{"compound": "Sr₂TaNbF₁₄", "space_group": "#6", "system": "biaxial ε∥ = +0.75%, (001) plane", "method": "HSE06+BSE", "Eb (lowest direct exciton) [eV]": 3.073, "excitation energy of the lowest-lying bright excitonic state [eV]": 5.541, "n at 589 nm including e–h interaction": 1.628}
{"compound": "strontium carbonate (SrCO₃)", "space_group": "#160", "system": "biaxial ε∥ = -2.25%, (112̄0) plane", "method": "MACE-MPA-0 (machine-learned potential)", "elastic strain energy [meV/atom]": 4.311, "half-trace of the in-plane stress tensor (compression negative) [GPa]": -2.329}
{"compound": "NaInRuH₆", "space_group": "#149", "method": "PBEsol", "calculated E_gap [eV]": 2.0}
{"compound": "TiIrRhGa", "space_group": "#119", "method": "PBEsol", "direction-averaged ρλ [10⁻¹⁶ Ω m²]": 14.48, "basal-plane resistivity scaling figure of merit (ρ0λ) [10⁻¹⁶ Ω m²]": 84.39, "product of resistivity and electron mean free path along the c direction [10⁻¹⁶ Ω m²]": 5.451, "Hill-averaged Poisson ratio": 0.306, "vL (polycrystal) [km s⁻¹]": 5.561, "aggregate shear-wave velocity VS [km s⁻¹]": 2.939}
{"compound": "Sn2O3", "space_group": "C2/m", "method": "evGW0@r2SCAN", "calculated minimum direct energy gap [eV]": 3.341}
{"compound": "Zr₂Ti₂BiSb", "space_group": "#107", "method": "PET-OMAD-S (machine-learned potential)", "isotropic shear modulus μ (Hill approximation) [GPa]": 38.22, "Hill-averaged Young's modulus [GPa]": 102.6, "single-crystal elastic constant C11 [GPa]": 135.9, "single-crystal elastic constant C12 [GPa]": 96.97, "single-crystal elastic constant C13 [GPa]": 84.76, "single-crystal elastic constant C33 [GPa]": 169.5}
{"compound": "LiAg3In2Cl6", "space_group": "C2", "method": "r²SCAN", "hole eff. mass (directional harmonic avg.) [m_0]": 1.232, "largest normal-mode wavenumber at the simulation cell's Brillouin-zone center [1/cm]": 305.5}
{"compound": "SrAg₂P₂", "space_group": "#139", "method": "PBEsol", "product of resistivity and electron mean free path along the c direction [10⁻¹⁶ Ω m²]": 11.15}
{"compound": "Ti₂W₃C₂N₃", "space_group": "#156", "method": "PBEsol+SOC", "magnetic moment [Bohr magnetons per atom]": 0.1}
{"compound": "Cu2HgGeTeSSe2", "space_group": "P1", "method": "HSE06", "remark": "doubtful", "calculated E_gap [eV]": 0.6}
{"compound": "Li₂CdGeSe₂Te₂", "space_group": "#42", "system": "biaxial ε∥ = -1%, (010) plane", "method": "r²SCAN", "remark": "without LO-TO splitting", "maximum zone-center phonon frequency (no LO-TO splitting) [1/cm]": 374}
{"compound": "SrHgC₂O₆", "space_group": "#148", "method": "mBEEF", "hole eff. mass (directional harmonic avg.) [m_0]": 2.139}
{"compound": "indium(II) selenide (InSe)", "space_group": "#12", "system": "biaxial ε∥ = +0.75%, (100) plane", "method": "PET-MAD-S 1.6+D3(BJ) (machine-learned potential)", "remark": "doubtful: it relaxed to a cell whose proportions differ from the given one's by over 8%", "volume [Å³ per atom]": 27}
{"compound": "NaCuHgSiS₄", "space_group": "#82", "method": "r²SCAN", "hole eff. mass (directional harmonic avg.) [m_0]": 1.734}
{"compound": "HfZr2TiO8", "space_group": "P-42m", "system": "-0.5% biaxial strain in the (100) plane", "method": "evGW@r2SCAN", "calculated minimum direct energy gap [eV]": 6.197}
{"compound": "NaHgBiS₄", "space_group": "#82", "method": "PET-MAD-S 1.6+D3(BJ) (machine-learned potential)", "formation enthalpy [eV per atom]": -0.3}
{"compound": "LuCoH6", "space_group": "R-3m", "method": "r²SCAN", "volume [Å³ per atom]": 7}
{"compound": "calcium metagermanate perovskite", "space_group": "#62", "system": "biaxial ε∥ = -1.5%, (100) plane", "method": "G0W0+BSE", "n at 589 nm including e–h interaction": 1.939}
{"compound": "CuAl₅", "space_group": "#47", "method": "MACE-MPA-0 (machine-learned potential)", "volume [Å³ per atom]": 16}
{"compound": "B₂AsSb", "space_group": "#160", "method": "HSE06", "calculated E_gap [eV]": 1.2}
{"compound": "MgRhZn", "space_group": "#38", "system": "+3% (100) biaxial strain, out-of-plane dimension fixed", "method": "PBEsol", "remark": "without LO-TO splitting", "maximum zone-center phonon frequency (no LO-TO splitting) [1/cm]": 316}
{"compound": "Mg2CdZn2Se5", "space_group": "I-4m2", "method": "HSE06", "calculated E_gap [eV]": 2.6}
{"compound": "anti-ReO3 cuprous nitride", "method": "r²SCAN", "volume [Å³ per atom]": 14, "experiment": "volume = 13.87 Å³/atom (diffraction)"}
{"compound": "alpha-cristobalite GeO2", "space_group": "P41212", "method": "PBEsol", "single-crystal elastic constant C44 [GPa]": 43.50, "largest normal-mode wavenumber at the simulation cell's Brillouin-zone center [1/cm]": 907.9, "Hill-averaged Poisson ratio": 0.072, "vL (polycrystal) [km s⁻¹]": 3.639, "aggregate shear-wave velocity VS [km s⁻¹]": 2.471, "Debye temperature from elastic wave velocities [K]": 326.3, "experiment": "GeO2 (amorphous): Poisson's ratio = 0.21, longitudinal speed of sound = 3.61 km/s (290 K), transverse speed of sound = 2.21 km/s (290 K); GeO2 (tetragonal, P42/mnm): Debye temperature = 870 K"}
{"compound": "V₃Se₂", "space_group": "#139", "method": "r2SCAN+rVV10", "formation enthalpy [eV per atom]": -0.6}
{"compound": "AuSn", "space_group": "#11", "method": "optPBE-vdW", "volume [Å³ per atom]": 23, "experiment": "AuSn (P63/mmc): volume = 22.35 Å³/atom (diffraction)"}
{"compound": "MgAt₂", "space_group": "#137", "method": "HSE06+D3", "calculated E_gap [eV]": 3.1}
{"compound": "ordered In₀.₂Ga₀.₈N", "space_group": "#160", "method": "PBEsol", "volume [Å³ per atom]": 12}
{"compound": "BaPtInSn₂", "space_group": "#44", "method": "rev-vdW-DF2", "volume [Å³ per atom]": 28}
{"compound": "TaPtSe₃Te", "space_group": "#8", "system": "biaxial ε∥ = -3.6%, (100) plane", "method": "r2SCAN+D3(BJ)", "lowest q = 0 optical phonon frequency ν_opt (minus sign if imaginary) [1/cm]": 73.63}
{"compound": "IrRhSn₄", "space_group": "#123", "method": "PET-OMat-S (machine-learned potential)", "single-crystal elastic constant C44 [GPa]": 21.12, "Hill-averaged Poisson ratio": 0.398, "vL (polycrystal) [km s⁻¹]": 3.715, "aggregate shear-wave velocity VS [km s⁻¹]": 1.529, "Debye temperature from elastic wave velocities [K]": 183.6}
{"compound": "silicon ditelluride (SiTe₂)", "space_group": "#122", "method": "LDA", "remark": "doubtful: it relaxed to a cell whose proportions differ from the given one's by over 8%", "volume [Å³ per atom]": 31}